Formula & Symmetry & System & Functional & Remark & Cell volume per atom [Å3/atom] & experiment \\
\hline
NiPt3 & P4/nmm & - & PET-OMat-S (machine-learned potential) & - & 14.4 & - \\
Cu2GaZr & P6_3/mmc & - & r²SCAN & - & 15.1 & - \\
Br4Cl2In2Pd & I4/mmm & - & r²SCAN & - & 28.6 & - \\
Cu5Ta3 & P4/mmm & biaxially strained by +1.6% in the (001) plane & r²SCAN & - & 14.1 & - \\
V3Te4 & R-3 & - & PET-OMat-S (machine-learned potential) & - & 24.9 & V3Te4 (C2/m): volume = 22.29 Å³/atom (diffraction) \\
HfS4Se2Ti2 & P-3m1 & - & rev-vdW-DF2 & - & 20.8 & - \\
HfRhP & Pnma & - & HSE06 & - & 14.8 & - \\
AgH2OCl & Pmma & - & TM & doubtful: it relaxed to a cell whose proportions differ from the given one's by over 8% & 13.5 & - \\
CsVN2 & Fd-3m & - & HSE06 & - & 17.7 & - \\
Cu3BiTe4 & P-43m & - & LDA & - & 27.2 & - \\
cassiterite (stannic oxide) & - & biaxially strained by -3% in the (100) plane & WC & - & 12.3 & unstrained SnO2 (P42/mnm): volume = 11.91 Å³/atom (diffraction) \\
Ba2Ga7Sn & P-4m2 & - & PBEsol & - & 23.1 & - \\
wurtz-stannite CdCu2S4Si & - & pressurized to 5 GPa & PBEsol & - & 17.8 & CdCu2S4Si (Pmn21) at ambient pressure: volume = 19.24 Å³/atom (diffraction) \\
Rh2W & I4/mmm & - & HSE06 & - & 14.2 & - \\
Ge8SiC7 & P3m1 & at 1.5 GPa & r2SCAN+rVV10 & - & 13.3 & - \\
palmierite-type strontium orthovanadate & - & biaxially strained by -1% in the (10-10) plane & HSE06 & - & 14.0 & unstrained Sr3V2O8 (R-3m): volume = 14.10 Å³/atom (diffraction) \\
Mg6SeTe5 & C2/m & [010] axis strained uniaxially by -1.2% & LAK & - & 25.9 & - \\
Mo2Se8Zr & P-3m1 & - & r2SCAN+D3(BJ) & - & 28.5 & - \\
Hg2LiMg3 & P4/mmm & - & r²SCAN & - & 20.1 & - \\
neptunium & P4/nmm & biaxially strained by +2.4% in the (001) plane & PBEsol & - & 18.0 & unstrained Np (Pnma): volume = 19.22 Å³/atom (diffraction) \\
Ga2S2Te & I4_1md & - & HSE06 & - & 26.2 & - \\
C36H22Br3N10 & P-1 & pressurized to 0.5 GPa & rVV10 & - & 11.3 & C36H22Br3N10 (P-1) at ambient pressure: volume = 12.88 Å³/atom (293 K, diffraction) \\
Co2Mn2Y & I4/mmm & biaxially strained by -0.5% in the (110) plane & MACE-MPA-0 (machine-learned potential) & - & 15.4 & - \\
SeSn2Te & P-6m2 & - & PBEsol & - & 28.9 & - \\